Simulation summary

* orthorhombic Y₂ScInN₄ in Pmmm, lattice parameters set to Y₂ScGaN₄ values: r²SCAN+rVV10 hole effective mass mh* harmonically averaged over directions 0.387 m_e
* rhombohedral InGa₃N₂As₂ in R3m: SevenNet-0 (machine-learned potential) volume 18.7 Å3/atom
* Pd4Co4Si3Ge in I4mm: r2SCAN enthalpy of formation -0.39 eV atom⁻¹
* orthorhombic ordered PbSe₀.₅S₁.₅ in Pmc2₁: r2SCAN volume 24.7 Å3/atom
* C4H7BrINS2 in Cc, -4.5% uniaxial strain along [100]: PET-MAD-S 1.6+D3(BJ) (machine-learned potential) volume 13.7 Å3/atom [measured: unstrained C4H7BrINS2 (Cc): volume 14.56 Å³/atom (293 K, diffraction)]
* tetragonal AgCa₂AlTe₄ in I4̄2m: r2SCAN conduction-band effective mass 0.23 m_e
* CoPtCu5 in R3m, +2.4% biaxial strain in the (0001) plane: r2SCAN net magnetic moment μ 0.26 μ_B/atom
* cubic Mg₂Sc₆O in Fm3̄m: HSE06 mean density of states in a window of roughly ±0.2 eV centred on EF 0.701 states/eV per atom
* trigonal AuPd₂CuSn₂ in P3m1: AM05 mean density of states in a window of roughly ±0.2 eV centred on EF 0.312 states/eV per atom
* tetragonal In₂GaAs₃ in I4/mmm: r²SCAN+rVV10 enthalpy of formation -0.10 eV atom⁻¹
* tetragonal Y₂Pt₂In in P4/mbm, (001)-plane biaxial strain: +3%: SevenNet-l3i5 (machine-learned potential) volume 23.0 Å3/atom
* monoclinic ordered Ga₀.₅Al₀.₅N in C2/m: WC theoretical band gap 1.91 eV
* InGaAl8As4P6 in Pm: B1WC theoretical band gap 2.16 eV
* tetragonal CsCu₂P in I4₁/amd, under an applied pressure of 0.5 GPa: WC theoretical band gap 0.78 eV
* tetragonal Pd₂CuSn in P4/mmm, under an applied pressure of 4 GPa: PBEsol mean density of states in a window of roughly ±0.2 eV centred on EF 0.375 states/eV per atom, mean Fermi velocity ⟨vF⟩ 7.163 10⁵ m/s
* rhombohedral KNaLiAg₃P₂ in R3m: SOGGA11-X absorption edge at α = 10 μm⁻¹ 2.940 eV, refractive index at a wavelength of 589 nm 2.935, refractive index at a wavelength of 193 nm 1.553, Im(ñ) at 193 nm 2.017
* monoclinic ordered BiSe₁.₇₅S₀.₂₅ in Cm: HSE06+D3(BJ) theoretical band gap 1.31 eV
* hexagonal SrMgGa₄ in P6̄m2: rSCAN mean density of states in a window of roughly ±0.2 eV centred on EF 0.244 states/eV per atom
* tetragonal Ta₃Mn₂Pd in P4/mmm: PBEsol (remark: doubtful: the average over energy may be far from the value at the Fermi level itself, and can even change the other way) mean density of states in a window of roughly ±0.2 eV centred on EF 0.490 states/eV per atom
* tetragonal NiTa₂O₆ in P4̄2₁m: PBEsol enthalpy of formation -2.42 eV atom⁻¹
* C6H8B2Se4 in P-1: HSE06+D3 volumetric mass density 2.326 g/cm³, avg. NN distance rNN 1.316 Å, a 4.396 Å, lattice constant b 6.474 Å, c 10.90 Å, first-shell ⟨d⟩ at the Se site 1.469 Å
* hexagonal ordered InSe₀.₅S₀.₅ in P6̄m2, (0001)-plane biaxial strain: -1%: B3LYP theoretical band gap 1.80 eV
* orthorhombic MnAu₅ in Pmmn, NSP calculation: r2SCAN mean density of states in a window of roughly ±0.4 eV centred on EF 1.192 states/eV per atom, total energy relative to the ferromagnetically initialized calculation 3391 meV per Mn atom
* orthorhombic ordered Mg₀.₅Zn₀.₅O in Pna2₁: HSE06@PBE theoretical lowest direct bandgap 3.918 eV [measured: Mg0.5Zn0.5O (alloy, P63mc): band gap 4.5 eV (film)]
* cubic MoCd₆ in Fm3̄m: vdW-DF-cx theoretical band gap 0.00 eV
* cubic NbCoCu₄ in F4̄3m: PET-OMat-S (machine-learned potential) wavenumber of the lowest-lying optical phonon at the Brillouin zone centre (negative if imaginary) 79.06 cm⁻¹
* tetragonal LuNbO₄ in I4₁/amd: MACE-MPA-0+D3(BJ) (machine-learned potential) wavenumber of the lowest-lying optical phonon at the Brillouin zone centre (negative if imaginary) 48.31 cm⁻¹
* orthorhombic V₃WCo₂Ge₃ in Amm2: HSE06 enthalpy of formation -0.12 eV atom⁻¹
* tetragonal FeP in I4/mmm: HSE03 net magnetic moment μ 0.00 μ_B/atom
* B2 TaRu in Pm3̄m, under an applied pressure of 1.5 GPa: LDA volume 15.1 Å3/atom [measured: TaRu (Pm-3m) at ambient pressure: volume 16.19 Å³/atom (diffraction)]
* triclinic ordered Zr₀.₅Ti₀.₅Te₃ in P1̄: rev-vdW-DF2 mean density of states in a window of roughly ±0.4 eV centred on EF 0.357 states/eV per atom
* orthorhombic CoGaAl₂ in Cmcm, (010)-plane biaxial strain: -3%: r2SCAN a 2.938 Å, lattice constant b 9.380 Å, c 7.710 Å, volumetric mass density 5.709 g/cm³, avg. NN distance rNN 2.420 Å, d_min(Al–first shell) 2.397 Å